Simulation summary

compound & space group & system & functional & remark & result & expt. \\
\hline
Cu1 Sc1 & Pm$\bar{3}$m & on the lattice of ScAu & WC & - & density of states within about 0.2 eV of the Fermi level 0.768 states/eV per atom; mean Fermi velocity 4.442 10⁵ m/s & - \\
C2 Hf1 V1 W1 & R3m & - & DFT (r2SCAN) & - & density of states within about 0.2 eV of the Fermi level 0.295 states/eV per atom; shear modulus (Hill average) 157.2 GPa; Young's modulus (Hill average) 389.9 GPa; elastic constant C11 460.1 GPa; elastic constant C12 110.8 GPa; elastic constant C13 155.8 GPa & - \\
Li & Im$\bar{3}$m & -2.25% biaxial strain in the (111) plane & DFT (LDA) & - & density of states within about 0.2 eV of the Fermi level 0.490 states/eV per atom; mean Fermi velocity 8.122 10⁵ m/s; Drude plasma energy (mean over directions) 6.734 eV; Drude plasma energy (in the basal plane) 6.778 eV; Drude plasma energy (along c) 6.644 eV; resistivity times mean free path, ρλ (mean over directions) 9.194 10⁻¹⁶ Ω m² & unstrained Li (Im-3m): plasma energy = 6.4 eV (Drude fit to optical data), plasma energy = 6.4 eV (by fitting optical data) \\
B11 TiAg & P4/nmm & -1.5% biaxial strain in the (001) plane & PBE+rVV10L & - & density of states within about 0.2 eV of the Fermi level 0.532 states/eV per atom; mean in-plane stress, positive in tension -2.249 GPa & - \\
O3 Sn2 Zn1 & P$\bar{3}$m1 & - & DFT (PBE) & - & density of states within about 0.2 eV of the Fermi level 0.153 states/eV per atom & - \\
hexagonal close-packed Zn & - & - & rSCAN & - & density of states within about 0.2 eV of the Fermi level 0.182 states/eV per atom & - \\
body-centered cubic Nb & - & - & revPBE & - & density of states within about 0.2 eV of the Fermi level 1.482 states/eV per atom; mean Fermi velocity 5.725 10⁵ m/s & - \\
B2 PdCu & - & +1.5% biaxial strain in the (110) plane & DFT (LDA) & doubtful & density of states within about 0.2 eV of the Fermi level 0.682 states/eV per atom & - \\
Ir1 Si1 & Pnma & on the lattice of NiSi & DFT (PBEsol) & - & density of states within about 0.2 eV of the Fermi level 0.490 states/eV per atom & - \\
Ti & P6/mmm & -1.5% biaxial strain in the (0001) plane, other dimensions held & DFT (PBEsol) & - & density of states within about 0.2 eV of the Fermi level 0.942 states/eV per atom; mean Fermi velocity 2.527 10⁵ m/s; Drude plasma energy (mean over directions) 3.626 eV; Drude plasma energy (in the basal plane) 3.623 eV; Drude plasma energy (along c) 3.632 eV; resistivity times mean free path, ρλ (mean over directions) 12.23 10⁻¹⁶ Ω m² & unstrained Ti (P63/mmc): plasma energy = 2.52 eV (Drude fit by eye to infrared optical constants) \\
TiCoAg2 & P4mm & - & DFT (PBEsol) & - & density of states within about 0.2 eV of the Fermi level 0.647 states/eV per atom; mean Fermi velocity 3.383 10⁵ m/s; shear modulus (Hill average) 38.04 GPa; Young's modulus (Hill average) 104.4 GPa; elastic constant C11 181.6 GPa; elastic constant C12 111.1 GPa & - \\
Ni1 Ru1 Si2 Ti1 & I$\bar{4}$m2 & - & WC & - & density of states within about 0.2 eV of the Fermi level 0.578 states/eV per atom & - \\
fluorite-type LaH2 & Fm-3m & +3% biaxial strain in the (001) plane & DFT (LDA) & - & density of states within about 0.2 eV of the Fermi level 0.326 states/eV per atom; mean Fermi velocity 4.971 10⁵ m/s; energy relative to the unstrained cell 6.081 meV/atom; mean in-plane stress, positive in tension 2.416 GPa & - \\
C1 N2 Nb2 V1 & P$\bar{6}$m2 & - & DFT (PBE) & - & density of states within about 0.2 eV of the Fermi level 0.432 states/eV per atom & - \\
Cu3Au-type ZrIr$_3$ & - & +3% biaxial strain in the (001) plane & DFT (PBEsol) & - & density of states within about 0.2 eV of the Fermi level 0.687 states/eV per atom; mean Fermi velocity 5.238 10⁵ m/s; Drude plasma energy (mean over directions) 6.164 eV; Drude plasma energy (in the basal plane) 6.050 eV; Drude plasma energy (along c) 6.388 eV; resistivity times mean free path, ρλ (mean over directions) 7.839 10⁻¹⁶ Ω m² & - \\
N4 Nb1 Ti2 Zr1 & P4/mmm & on the lattice of HfZrTi2N4 & DFT (PBEsol) & - & density of states within about 0.2 eV of the Fermi level 0.410 states/eV per atom & - \\
rock-salt YAs & Fm-3m & -3% biaxial strain in the (001) plane & optB86b-vdW & - & density of states within about 0.2 eV of the Fermi level 0.114 states/eV per atom; energy relative to the unstrained cell 32.37 meV/atom; mean in-plane stress, positive in tension -7.684 GPa & - \\
ZrNb2C3 & P-3m1 & - & DFT (LDA) & - & density of states within about 0.2 eV of the Fermi level 0.311 states/eV per atom & - \\
TiNbCN & P4/mmm & - & revPBE & - & density of states within about 0.2 eV of the Fermi level 0.380 states/eV per atom; mean Fermi velocity 7.187 10⁵ m/s & - \\
C1 V2 & P$\bar{3}$m1 & - & DFT (PBE) & - & density of states within about 0.2 eV of the Fermi level 0.522 states/eV per atom & - \\
BaSn & Cmcm & - & DFT (PBE) & - & density of states within about 0.2 eV of the Fermi level 0.377 states/eV per atom; mean Fermi velocity 3.358 10⁵ m/s & - \\
Ag1 Co2 Ta1 & P4/mmm & - & DFT (PBEsol) & doubtful & density of states within about 0.2 eV of the Fermi level 0.155 states/eV per atom & - \\
bcc Ta & - & - & DFT (PBE) & - & density of states within about 0.2 eV of the Fermi level 1.353 states/eV per atom; mean Fermi velocity 5.852 10⁵ m/s & - \\
VZr2CN2 & P3m1 & - & DFT (PBEsol) & - & density of states within about 0.2 eV of the Fermi level 0.394 states/eV per atom; shear modulus (Hill average) 167.4 GPa; Young's modulus (Hill average) 415.2 GPa; elastic constant C11 469.9 GPa; elastic constant C12 133.1 GPa; elastic constant C13 184.6 GPa & - \\
rock-salt HfN & Fm-3m & +3% biaxial strain in the (001) plane & optB88-vdW & - & density of states within about 0.2 eV of the Fermi level 0.319 states/eV per atom; mean Fermi velocity 10.37 10⁵ m/s; Drude plasma energy (mean over directions) 8.810 eV; Drude plasma energy (in the basal plane) 8.674 eV; Drude plasma energy (along c) 9.075 eV; resistivity times mean free path, ρλ (mean over directions) 6.947 10⁻¹⁶ Ω m² & HfN (Fm-3m): plasma energy = 8.01 eV (film, 295 K, Drude-Lorentz fit to published optical spectra), plasma energy = 8.09 eV (film, 295 K, Drude-Lorentz fit to published optical spectra) \\
A15 V$_3$Ge & Pm$\bar{3}$n & - & DFT (PBEsol) & - & density of states within about 0.2 eV of the Fermi level 1.464 states/eV per atom & - \\
Ga3Pt & Pm-3n & - & WC & - & density of states within about 0.2 eV of the Fermi level 0.394 states/eV per atom & - \\
Mo1 Si1 W1 & R3m & - & PW91 & - & density of states within about 0.2 eV of the Fermi level 1.071 states/eV per atom; mean Fermi velocity 3.532 10⁵ m/s & - \\
Nb$_2$InC MAX phase & - & - & DFT (r2SCAN) & - & density of states within about 0.2 eV of the Fermi level 0.428 states/eV per atom & - \\
TiTaWAl5 & P4/mmm & - & DFT (PBEsol) & - & density of states within about 0.2 eV of the Fermi level 0.582 states/eV per atom & - \\
C1 N2 Nb1 Ti2 & P3m1 & - & DFT (r2SCAN) & - & density of states within about 0.2 eV of the Fermi level 0.375 states/eV per atom & - \\
H-phase Ti$_2$AlC & - & +1% biaxial strain in the (0001) plane & DFT (r2SCAN) & - & density of states within about 0.2 eV of the Fermi level 0.318 states/eV per atom; energy relative to the unstrained cell 3.055 meV/atom; mean in-plane stress, positive in tension 3.502 GPa & - \\